First-principles data

GGA-PBE run on WMoO6, sheet, -2% uniaxial strain in its plane, at right angles to a shortest lattice vector (remark: doubtful) finished: electron affinity = 7.83 eV
optB88-vdW run on CuAu-I-type PtMn (remark: not the ground state) finished: V/N = 15.0 Å³/atom; vs expt.: volume 14.66 Å³/atom (diffraction)